DFT results

Compound	Symmetry	measured	Method	Result
UB6	Pm-3m	-	PBE	formation energy -0.29 eV atom⁻¹
Ca5Si2N6	Cm	-	diffusion Monte Carlo on cohesion (with LDA's fixed nodes, against r2SCAN)	ΔE_coh (DMC − DFT) -0.08 eV atom⁻¹
ThIrAl	P-62m	-	r2SCAN	net magnetization 0.00 μ_B/atom
Li2MgGeS4	Pmn2_1	-	PBE	ρ 2.34 g/cc; energy relative to competing phases -15 meV/atom; cohesive energy 3.64 eV atom⁻¹
KNaCd3O4	Cm	-	r2SCAN	net magnetization 0.00 μ_B/atom
Cs2ThCl6	Fm-3m	-	HSE06	theoretical minimum direct energy gap 6.49 eV
Mo2ReO6	P4_2/mnm	-	r2SCAN	volume per atom 10.8 Å³ per atom
Ca13Ni2Sn2	Immm	-	r2SCAN	ρ 2.61 g/cc; energy relative to competing phases 77 meV/atom; cohesive energy 2.74 eV atom⁻¹; density of states at the Fermi energy 0.56 per eV per atom
Na2Co3S6	P-31m	-	PBE	net magnetization 0.08 μ_B/atom
V(OH)2	P-3m1	-	HSE06+D3	theoretical band gap 2.73 eV
Na2O	Pnma	Na2O (Fm-3m): volume 14.25 Å³/atom (diffraction)	r2SCAN	volume per atom 12.9 Å³ per atom
GeSi2O6	C2/c	-	PBE	theoretical band gap 4.60 eV
CsK2Cd3As3	P6_3/mcm	-	HSE06	theoretical minimum direct energy gap 0.53 eV
Hg3CdSb4	P2_1	-	r2SCAN	net magnetization 0.00 μ_B/atom
CsSnBr3	P-1	-	r2SCAN	net magnetization 0.00 μ_B/atom
P	I4/mcm	P (red): formation enthalpy -18.4 kJ/mol (298 K, relative to white phosphorus)	r2SCAN+rVV10	formation energy 0.42 eV atom⁻¹